Formula  Symmetry  Method  Result  measured
rocksalt CaO  Fm-3m, No. 225  r²SCAN+D3(BJ)-ATM  V/N 13.6 Å^3/atom  volume = 13.97 Å³/atom (293 K, diffraction)
monoclinic Mn2FeP2O8  P21/c, No. 14  PBE+U  cell parameter a 6.241 Å; unit-cell parameter b 4.899 Å; lattice constant c 10.72 Å; conventional-cell β 90.40 °  -